First-principles data

Crystal	Space group	Case	observed	Functional	Remark	Result
O₉Ru₂SnSr₃	Cmmm	-	-	GGA-PBEsol	-	calculated bandgap 0.00 eV
SnSi2CO8	P-4m2	-	-	PBE+U	-	mean atomic volume 17.5 A^3/atom
Al₉CdFeMo	P6̄m2	-	-	PET-OMat-S (machine-learned potential)	-	lowest q = 0 optical phonon frequency ν_opt (minus sign if imaginary) -70.41 cm^-1
Ag2FeF4	P4122	-	-	PBE+U	-	lattice parameter along the a axis 7.159 Å; unit-cell edge length c 8.574 Å
FeMn₃Ni₄	P4/mmm	+2% biaxial strain in the (001) plane, other dimensions held	-	GGA-PBEsol	doubtful	magnetic moment 2.06 μB per atom
CGa₄	P4̄3m	-	-	rev-vdW-DF2	-	formation energy per atom 0.49 eV atom⁻¹
hexagonal La₂O₃	-	-	band gap 5.34 eV (optical spectra)	PBE+D3(BJ)	-	calculated bandgap 3.84 eV
GaInO₃	R3̄	-2.4% uniaxial strain along [1-100]	unstrained GaInO3 (β-Ga2O3 type, C2/m): band gap 3.3 eV (approximate)	HSE06 hybrid DFT	-	calculated bandgap 3.15 eV